First-principles data

formula	space group	case	functional	remark	result	experimental value
orthorhombic Pt5NiGe3Si	Amm2	(010)-oriented surface, 6.9 Å thick	DFT-PBEsol	-	surface energy 1.4 J/m2	-
orthorhombic CoNiB2	Pmn2_1	-	MACE-MPA-0 (machine-learned potential)	-	shear modulus (Hill average) 109.3 GPa; Young's modulus (Hill average) 288.1 GPa	-
ZrSe2	P63/mmc	sheet, 1 layer	DFT-PBE	-	electron affinity 5.5 eV	ZrSe2 (P-3m1): electron affinity = 5.02 eV ((001) face, photoemission threshold minus known band gap)
TiSe2	-	neutral Se-on-Ti antisite in a sheet, 36-atom cell	DFT-PBEsol	-	calculated gap between filled and empty levels 0.000 eV	-
rhombohedral Ba3Mn2O8	R-3m	-	DFT-PBE	doubtful	calculated widest gap near the Fermi level 1.194 eV	-
rhombohedral GeBi2Te4	R3m	atomically thin sheet, 1-layer slab	rVV10	-	formation energy -0.1 eV/atom	-
LiInS2	-	(11-20)-oriented film, around 8 Å in thickness, indices relative to the ordered structure's axes, outermost S exchanged for O	PBE+D4	-	electron affinity 3.5 eV	-
ZrCoH3	Cmcm	(100) surface, 7.1 Å film	DFT-PBE	-	magnetic moment 0.2 μB/atom	-
trigonal ordered In0.5Al0.5N	P3m1	neutral V_Al defect (site 2 of 2), vs. pure elements, 32 atoms/cell	DFT-PBEsol	-	formation energy 8.9 eV	-
orthorhombic InS	Pnnm	(010)-oriented surface, 21.4 Å thick	MACE-MPA-0+D3(BJ) (machine-learned potential)	-	surface energy 0.8 J/m2	-
orthorhombic ordered AlP0.5As0.5	Pmn2_1	-	DFT-PBEsol	doubtful	electron effective mass 0.31 m_e	-
trigonal HfMoSe3Te	P3m1	Ta_Mo defect, sublattice concentration 1/4	vdW-DF	-	density of states within about 0.4 eV of the Fermi level 0.512 states/eV per atom	-
trigonal GaAlNAs	P3m1	-	DFT-PBEsol	-	lattice constant a 3.564 Å; lattice constant c 11.80 Å	-
parascandolaite (KMgF3)	-	neutral Li_i defect, supercell size: 40 atoms	DFT-PBEsol	doubtful	net spin moment of the cell 0.377 μB; largest spin moment on one atom 0.005 μB	-
VReSe2S2	-	atomically thin sheet	DFT-PBEsol	doubtful	ionization potential 5.4 eV	-
YMn2GeC	Cmcm	-	DFT-PBEsol	-	bulk modulus 157 GPa	-
orthorhombic Ti2CdPb	Pmmm	Al_Cd defect, sublattice concentration 1/8	DFT-r2SCAN	-	density of states within about 0.4 eV of the Fermi level 0.774 states/eV per atom	-
α-GeSe	Pnma	atomically thin sheet, 2 layers thick	GLLB-SC	-	calculated band gap 1.7 eV	GeSe (Pnma): band gap = 1.26 eV (nanostructure, 4 layers, diffuse reflectance)
triclinic ordered HfS0.25Se1.75	P1	Sb_Se defect (site 5 of 7), sublattice concentration 1/14	PBE+D3(BJ)	doubtful	net spin moment of the cell 0.446 μB; largest spin moment on one atom 0.092 μB	-
monoclinic BaSe2	C2/c	-	GLLB-SC	-	calculated smallest direct gap 1.768 eV	-
trigonal ordered Ga0.5Al0.5N	P3m1	(11-20)-oriented surface, 7.9 Å thick	SevenNet-l3i5 (machine-learned potential)	-	surface energy 1.9 J/m2	-
BaBe3O4	P-62c	-	DFT-HSE06	-	calculated widest gap near the Fermi level 5.846 eV; calculated gap between filled and empty levels 5.846 eV	-
trigonal Hf3TaSe7Te	P3m1	-	PBE+D3(BJ)	-	density of states within about 0.4 eV of the Fermi level 0.291 states/eV per atom	-
Al3Ga3AsP5	Cm	-	DFT-PBE	doubtful: it includes the strain energy of another functional's geometry	energy of mixing from AlGaAs2 and AlGaP2 in the Cm structure 1.827 meV/atom	-
cubic NiCu	Pm-3m	Ge_Cu defect, dopant: Ge, 12.5%	DFT-PBEsol	-	density of states within about 0.4 eV of the Fermi level 0.676 states/eV per atom	-
orthorhombic MgNiF4	Cmmm	neutral V_F defect (next to 1 Mg and 2 Ni), supercell size: 24 atoms	DFT-PBE	doubtful	net spin moment of the cell 7 μB; largest spin moment on one atom 1.698 μB	-
monoclinic ordered Ga0.6Al0.4As0.4P0.6	Cm	-	PET-OMAD-S (machine-learned potential)	-	shear modulus (Hill average) 40.56 GPa; Young's modulus (Hill average) 102.8 GPa; highest zone-centre vibration of the computed cell 420.1 cm⁻¹; energy of mixing from Ga3Al2P5 and Ga3Al2As5 in the Cm structure 8.431 meV/atom	-
ordered In0.5Ga0.5Se	-	Pb_In defect in a sheet, sublattice concentration 1/8	DFT-r2SCAN	-	lattice constant a 3.913 Å; lattice constant b 10.56 Å; height between the outermost atoms 3.554 Å; mean distance from the doped site to its 4 nearest neighbours 2.874 Å; change in area per atom 0.656 %	-
CdHgS2	P3m1	(11-20) surface, 6.2 Å film	PW91	doubtful: it includes the strain energy of another functional's geometry	surface energy 0.2 J/m2	-
hexagonal ordered GaTe0.5Se0.5	P-6m2	neutral V_Ga defect (next to 1 Ga and 3 Se), supercell size: 32 atoms	PBE+D3(BJ)	-	mean outward shift of the defect site's first shell of neighbours -0.527 Å; largest shift of a host atom 1.195 Å	-
cubic CaAu2Cd	Fm-3m	Ag_Au defect, sublattice concentration 1/16	DFT-r2SCAN	-	lattice constant a 6.970 Å; mean distance from the doped site to its 8 nearest neighbours 3.046 Å; change in volume per atom 0.099 %	-
trigonal CSi3	P3m1	-	PW91	-	density of states within about 0.4 eV of the Fermi level 0.189 states/eV per atom	-